At the GFN1-xTB (tight binding) level, diamond (C) (-1.6% biaxial strain in the (001) plane) shows a strain energy of 11.03 meV atom⁻¹ and an avg. in-plane stress (+ = tension) of -20.28 GPa.

According to DFT (PBE), sulvanite-type Cu3VSe4 has a CBM effective mass of 1.59 m₀.

At the PBE+rVV10L level, ζ′-Au5Sn (remark: doubtful: it includes the strain energy of another functional's geometry) shows an E_f of -0.1 eV per atom. In the lab, it shows a formation enthalpy of -34.8 kJ/mol (ζ′, hcp).

According to DFT (PBEsol), AlCu in P6_3/mmc has a direction-averaged ρλ of 12.00 10⁻¹⁶ Ω m², a resistivity–mean free path product in the basal plane of 12.09 10⁻¹⁶ Ω m², a ρ × λ parallel to the c axis of 11.82 10⁻¹⁶ Ω m², a Hill-averaged Poisson ratio of 0.309, a longitudinal sound velocity v_l (polycrystalline) of 5.863 km/s and a shear sound speed (polycrystalline) of 3.085 km/s.

According to PBE+D3(BJ), fluorite-type SrCl2 in Fm-3m (+3% biaxial strain in the (001) plane, other dimensions held) has a calculated lowest direct band-gap energy E_dir of 5.301 eV. As measured, unstrained SrCl2 (Fm-3m) has a band gap of 7.5 eV.

According to DFT (PBEsol), marcasite FeS2 in Pnnm (at 5 GPa) has a lattice parameter along the a axis of 4.327 Å, a b of 5.294 Å, a c of 3.317 Å, a density of 5.243 g/cm3, a mean nearest-neighbour distance of 2.175 Å and a minimum first-shell coordination distance d_min of Fe of 2.175 Å. Experimentally, FeS2 (marcasite, Pnnm) has a = 4.447, b = 5.429, c = 3.385 Å (single crystal, 160 K, Pnnm setting, single-crystal X-ray diffraction, on the paper's own axes). Experimentally, FeS2 (marcasite, Pnnm) at ambient pressure has a density of 4.9 g/cm³ (specific gravity).

At the PET-OMat-S (machine-learned potential) level, CsCl-type RuAl (remark: without LO-TO splitting) shows a highest-frequency Γ mode without LO–TO splitting of 305 cm⁻¹.

At the DFT-LDA level, PtCu3 in Pm-3m (+1.2% uniaxial strain along [001]) shows a volume of 12 A^3/atom.

At the DFT (PBEsol) level, ZnSiN2 in R-3m (+3% uniaxial strain along [1-100], other dimensions held) shows a mean nearest-neighbour distance of 1.991 Å, a minimum first-shell coordination distance d_min of Si of 1.917 Å and a maximum first-shell Si–neighbour separation r_max of 1.970 Å.

According to DFT (PBEsol), WMoN in I41md has a DOS near E_F (about ±0.2 eV) of 0.635 states/eV per atom, a polarization-averaged intraband plasma energy of 5.277 eV, a Drude ħω_p (ab-plane component) of 5.415 eV, a c-axis Drude plasma frequency of 4.988 eV, a direction-averaged ρλ of 8.346 10⁻¹⁶ Ω m² and a resistivity–mean free path product in the basal plane of 7.968 10⁻¹⁶ Ω m².

At the DFT (PBEsol) level, A-type La2O3 (-1.2% uniaxial strain along [0001]) shows a CBM effective mass of 1.22 m₀.

According to rSCAN, Mg2Si in Fm-3m (+2.4% uniaxial strain along [111]) has a volume of 21 A^3/atom. When unstrained Mg2Si (Fm-3m) is measured, the volume is 21.34 Å³/atom (diffraction).

At the DFT (PBEsol) level, CdZnTe2 in P-4m2 (on the lattice of HgZnTe2) shows a calculated lowest direct band-gap energy E_dir of 0.807 eV.

At the DFT (PBE) level, fluorite-type PtIn2 shows a DOS near E_F (about ±0.2 eV) of 0.397 states/eV per atom and a mean magnitude of the group velocity on the Fermi surface of 11.03 10⁵ m/s.

At the DFT-LDA level, MoWC2 in R-3m (remark: doubtful: it includes the strain energy of another functional's geometry) shows an E_f of 0.1 eV per atom.

At the DFT (PBEsol) level, ZrMoN2 in P-6m2 shows a stiffness matrix element C13 of 231.2 GPa, a stiffness matrix element C33 of 437.4 GPa, a stiffness matrix element C44 of 148.4 GPa, a polarization-averaged intraband plasma energy of 3.395 eV, a Drude ħω_p (ab-plane component) of 3.538 eV and a c-axis Drude plasma frequency of 3.090 eV.